Crystal; Symmetry; Case; experimental value; Method; Remark; Result
Ca9Pd; P-3m1; -; -; DFT (r2SCAN); -; "theoretical density 1.93 g/cc; decomposition energy ΔE_d (compound minus competing phases) 42 meV atom⁻¹; cohesive energy E_c 2.41 eV per atom; electronic density of states at the Fermi level N(E_F) 0.61 per eV per atom"
Rh4Si3As; Cmc21; (100) surface; -; DFT (r2SCAN); -; work function φ 4.88 eV
Ca2CrNbO6; P21/c; -; -; r2SCAN+U, Reuss's bound at 300 K; -; K_R (300 K, r2SCAN+U) 175.2 GPa
Na₆Be₃(BO₃)₄; R3c, No. 161; -; -; DD-RSH-CAM; -; calculated bandgap 7.95 eV
Ge₃SiO₈; Cmmm, No. 65; -; -; DFT (r2SCAN); -; B_0 266 GPa
ZnIn2SnP4; I-4; -; -; r2SCAN+rVV10; -; atomic volume 23.9 Å3/atom
SrB2O4; Pbcn; -; -; DFT (r2SCAN); without LO-TO splitting; highest optical phonon frequency at Γ 1587 1/cm
ZrAsTe; Immm; -; -; DFT (r2SCAN); -; E_f -1.02 eV per atom
KCu₂ScB₂S₆; P6₃/m, No. 176; -; -; hybrid DFT (HSE06); -; atomic volume 22.2 Å3/atom
Cu2ZnGeTe4; I-4; -; -; hybrid DFT (HSE06); -; calculated bandgap 0.54 eV
Cu₂ZnHfTe₄; P4̄2m, No. 111; carriers: holes; -; PBEsol, with the gap widened to HSE06's; -; "high-frequency dielectric constant with the band gap corrected to the HSE06 value 7.8; total (electronic + ionic) dielectric constant with the gap shifted to that of HSE06 8.6"
RbRu₂O₆; Fd3̄m, No. 227; -; -; DFT (r2SCAN); -; "site magnetic moment (max.) 1.04 μ_B; net magnetization 0.00 T; absolute value of the spin polarization at E_F 0.00 %; ferromagnetic stabilization energy relative to the lowest competing magnetic order -52 meV per magnetic atom"
alpha-V2O5; Pmmn; -; smallest direct gap = 2.3 eV (powder, diffuse reflectance); hybrid DFT (HSE06); -; calculated minimum direct band gap 3.62 eV
NdScTe6; C2/m; -; -; r2SCAN+rVV10, for the best-conducting or the mean polarisation; above a zero of ε1 at 3.47 eV that is too damped to count; lowest plasmon energy (best-conducting or mean polarization) 16.42 eV
ZrNbC2; R-3m; -; -; DFT (r2SCAN); -; B_0 271 GPa
Mg4CuAg3Sb4; Cc; -; -; DFT (r2SCAN); -; B_0 65 GPa
Cu2Be7SnTe10; P-421m; temperature: 300; -; DFT (r2SCAN); -; "κ_L along the highest-κ direction at 300 K (r2SCAN, BTE) 13.04 W/m·K; isotopically pure average lattice thermal conductivity at 300 K (r2SCAN, BTE) 11.83 W/m·K; 4-phonon to total scattering rate ratio for heat-carrying modes (phonon BTE, r2SCAN, 300 K) 11.0 %; MFP below which phonons contribute 50% of κ_lat at 300 K (r²SCAN, BTE) 61.3 nm; lattice thermal conductivity κ_a at 300 K from r2SCAN BTE calculations 13.04 W/m·K; b-axis κ_l at T = 300 K obtained by solving the BTE with the r²SCAN functional 13.04 W/m·K"
Al₄Si₃O₁₂; I4₁22, No. 98; -; -; DFT (r2SCAN); -; atomic volume 9.4 Å3/atom
KInBi₃P; Pnma, No. 62; temperature: 300; -; Boltzmann equation in PET-MAD, on a structure that the potential relaxed and DFT didn't; -; "relative weight of the Wigner coherence term in κ_lat at 300 K (BTE with an ML interatomic potential) 4.98 %; relative weight of the four-phonon channel in the scattering of phonons that carry heat, from MLIP-based Boltzmann transport at 300 K 11.7 %; phonon mean free path at 50% cumulative lattice thermal conductivity at 300 K (BTE, machine-learning potential) 15.7 nm; lattice thermal conductivity κ_a at 300 K (Boltzmann transport, ML potential) 0.61 W/m·K; lattice thermal conductivity κ_b at 300 K from BTE calculations with an ML potential 2.12 W/m·K; lattice thermal conductivity κ_L in the c direction at 300 K from the phonon BTE with a machine learning interatomic potential 0.55 W/m·K"
LiMn₃Te₄; P4̄3m, No. 215; -; -; DFT (r2SCAN); -; "theoretical density 4.57 g/cc; decomposition energy ΔE_d (compound minus competing phases) 75 meV atom⁻¹; cohesive energy E_c 3.15 eV per atom; electronic density of states at the Fermi level N(E_F) 0.35 per eV per atom"
AuIn5Te8; P-42m; -; AuIn5Te8 (alloy, P-42c): band gap = 0.77 eV (UV-vis absorption); hybrid DFT (HSE06); -; calculated bandgap 0.93 eV
zinc-blende GaAs; F-43m; -; formation enthalpy = -17 kcal/mol (298 K); DFT (r2SCAN); -; E_f -0.45 eV per atom
CuSi₂; Cmce, No. 64; -; -; optB86b-vdW; -; net spin moment 0.00 μB per atom
Pt₃Si₂; P2₁/m, No. 11; -; -; DFT (r2SCAN); -; "theoretical density 14.20 g/cc; decomposition energy ΔE_d (compound minus competing phases) 166 meV atom⁻¹; cohesive energy E_c 5.83 eV per atom; electronic density of states at the Fermi level N(E_F) 0.23 per eV per atom"